With r2SCAN, we obtain for Ba₂TiRuO₆ (P4/mmm) a lattice constant a of 3.978 Å and a lattice constant c of 8.043 Å.

Calculations on a neutral native As interstitial (Asᵢ) in Fr₃As (P6₃/mmc) (supercell size: 24 atoms) with HSE06 yield a density of states within about 0.4 eV of the Fermi level of 0.986 states/eV per atom.

With PBEsol, we obtain for the (100) surface of Sr₂CaZn₉ (C2/m) (13.5 Å thick film) a density of states within about 0.2 eV of the Fermi level of 0.527 states/eV per atom.

With r2SCAN, we obtain for PtNi₅ (P3̄m1) a lattice constant a of 2.574 Å, a lattice constant c of 12.21 Å, a density of 11.58 g/cm³, a mean distance to the nearest neighbour of 2.469 Å and a shortest distance between two atoms of 2.445 Å.

With HSE06+D3, we obtain for a freestanding sheet of Ga₂TeS (P3̄m1) (2L) a mean electron effective mass of 0.19 electron masses.

With LDA, we obtain for RbCrSe₂ (R3m) a largest spin moment on one atom of 3.317 μB.

With r2SCAN, we obtain for NbW₂Al (Immm) a density of states within about 0.4 eV of the Fermi level of 0.857 states/eV per atom, a shear modulus (Hill average) of 52.67 GPa, a Young's modulus (Hill average) of 146.4 GPa, a Poisson's ratio (Hill average) of 0.390, a longitudinal speed of sound in a polycrystal of 4.809 km/s and a transverse speed of sound in a polycrystal of 2.042 km/s.

Calculations on Sn at the B position (Sn_B) in cubic BAs (F4̄3m) (substituted fraction x = 1/27) with r2SCAN yield a calculated widest gap near the Fermi level of 1.254 eV and a calculated gap between filled and empty levels of 0.000 eV. As measured, undoped BAs (cubic (zinc blende), F-43m) has a band gap of 1.82 eV (single crystal, 300 K, UV-visible absorption).

Calculations on the (100) surface of Ag₂In₃ (P4/mbm) (3.7 Å thick film) with vdW-DF-cx yield a calculated band gap of 0.0 eV.

Calculations on the (100) surface of SrMgPd (Pnma) (7.5 Å thick film) with r2SCAN+D3(BJ)-ATM yield a density of states within about 0.2 eV of the Fermi level of 0.410 states/eV per atom.

With SevenNet-l3i5 (machine-learned potential), we obtain for Si substituting for C (site 1 of 2) in Mo2C (P-31m) (1 in 9) a substitution energy of 2.3 eV.

Calculations on LaNi₄B (P6/mmm) with r2SCAN yield a lattice constant a of 5.074 Å and a lattice constant c of 6.932 Å. Measurements on LaNi4B (P6/mmm) find a = 5.232, c = 7.036 Å (diffraction).

Calculations on CDW phase of 1T-TiSe₂ with rev-vdW-DF2 yield a volume of 21 Å³ per atom. Experiment gives TiSe2 (P-3m1) a volume of 21.80 Å³/atom (diffraction).

Calculations on Y₃AuZn₂ (P4/mmm) with OFR2 yield a density of states within about 0.4 eV of the Fermi level of 0.710 states/eV per atom.

With PBEsol, we obtain for the (010) surface of La2RuFeSi4 (Amm2) (6.3 Å film) a net magnetic moment of 0.1 μB per atom.

With TM, we obtain for Ca2Mg3Au2Ga (Cm) a density of states within about 0.4 eV of the Fermi level of 0.480 states/eV per atom.

With PET-OMat-S (machine-learned potential), we obtain for Sn at the Sb position (Sn_Sb) in In₄N₂PSb (Amm2) (substituted fraction x = 1/4) a substitution energy of 0.0 eV.

With HSE06, we obtain for the (001) surface of GeO₂ (C2/m) (10.5 Å thick film) a calculated band gap of 4.6 eV. As measured, bulk GeO2 (rutile, P42/mnm) has a band gap of 4.6 eV.

Calculations on TaNb₃W₂C₃ (P3m1) with PBEsol yield a density of states within about 0.4 eV of the Fermi level of 0.389 states/eV per atom.

With TM, we obtain for a (112̄0) thin film of IrCo₂Ni (around 8 angstroms thick, outermost cobalt swapped out for platinum) a density of states within about 0.2 eV of the Fermi level of 1.240 states/eV per atom, a spin polarisation near the Fermi level of -38.71 % and a largest spin moment on one atom of 1.864 μB.

Calculations on Pd₃AgHg₃ (C2/m) with r2SCAN yield a volume of 18 Å³ per atom.

With PBEsol, we obtain for a neutral Cm-on-Cd antisite in Cm3CdO4 (R-3m) (32-atom cell) (remark: doubtful) a density of states within about 0.4 eV of the Fermi level of 0.530 states/eV per atom and a spin polarisation near the Fermi level of -1.15 %.

Calculations on Li at the Zn position (Li_Zn) in Sr₄Zn (I4/mmm) (substituted fraction x = 1/5) with AM05 yield a substitution energy of 0.0 eV.

With r2SCAN, we obtain for Pd at the Mg position (Pd_Mg) in akimotoite (MgSiO₃) (substituted fraction x = 1/8) a lattice constant a of 4.744 Å, a lattice constant c of 13.74 Å, a mean distance from the doped site to its 6 nearest neighbours of 2.175 Å and a change in volume per atom of 1.888 %.

Calculations on Ba at the Ca position (Ba_Ca) in tetragonal CaSi₂ (substituted fraction x = 1/10) with PBEsol yield a density of states within about 0.4 eV of the Fermi level of 0.285 states/eV per atom.

With HISS, we obtain for the (112̄0) surface of Zr₃N₄ (R3̄m) (3.4 Å thick film) a calculated smallest direct gap of 2.677 eV. As measured, bulk Zr3N4 (cubic (c-Zr3N4), I-43d) has a band gap of 1.6 eV.

Calculations on the (110) surface of CoAg₂Al₂ (I4mm) (14.6 Å thick film) with vdW-DF2 yield a density of states within about 0.2 eV of the Fermi level of 0.495 states/eV per atom, a spin polarisation near the Fermi level of -9.58 % and a largest spin moment on one atom of 0.965 μB.

With PBEsol, we obtain for TaW₅ (C2/m) a bulk modulus of 304 GPa.

Calculations on Cd substituting for Nb in D022 NbPd3 (I4/mmm) (11.1% Cd) with r2SCAN yield a density of states within about 0.4 eV of the Fermi level of 0.476 states/eV per atom.

Calculations on Mg₄YCu₂ (R3̄m) with SevenNet-0 (machine-learned potential) (remark: doubtful: it relaxed to a cell whose proportions differ from the given one's by over 8%) yield an elastic constant C44 of 18.98 GPa, a Poisson's ratio (Hill average) of 0.365, a longitudinal speed of sound in a polycrystal of 4.576 km/s, a transverse speed of sound in a polycrystal of 2.107 km/s and an elastic Debye temperature of 261.0 K.

With rev-vdW-DF2, we obtain for La₂SeS (P4/mmm) a density of states within about 0.4 eV of the Fermi level of 0.570 states/eV per atom.

Calculations on the (110) surface of FeRh₅Pt₄ (P4/mmm) (7.7 Å thick film) with r2SCAN (remark: not the ground state) yield a calculated band gap of 0.0 eV.